Simulation summary

When a freestanding sheet of BAs (P63/mmc) (2 layers) is calculated with LDA, the calculated E_gap is 0.3 eV. Measurements on bulk BAs (cubic (zinc blende), F-43m) find a band gap of 1.82 eV (single crystal, 300 K, UV-visible absorption).

When the (100) surface of TaAsP (C2/m) (16.1 Å film) is calculated with r2SCAN, the calculated E_gap is 0.0 eV.

When a (11-20) film of SrAlGe (about 11 Å thick (on the ordered crystal's own axes)) is calculated with PBEsol+D3(BJ), the calculated E_gap is 0.0 eV.

When Ru2FeSi(110) (Fm-3m) (6.3 Å film) is calculated with r2SCAN, the calculated E_gap is 0.0 eV.

When the (11-20) surface of KYS2 (R-3m) (4.1 Å film) is calculated with HSE06, the calculated E_gap is 4.0 eV. Experiment gives KYS2 (R-3m) a band gap of 4.01 eV (doped, band edge in photoluminescence excitation).

When BaSrHf2O6 (I-42m) is calculated with HSE06@PBE, the calculated E_gap is 5.7 eV.

We ran HSE06 on theta-Al2O3(100) (C2/m) (5.8 Å film) and found that its calculated E_gap is 5.9 eV. In the lab, bulk Al2O3 (θ, C2/m) shows a band gap of 7.4 eV.

When ZrTe2 (P-3m1) is calculated with rSCAN, the calculated E_gap is 0.0 eV.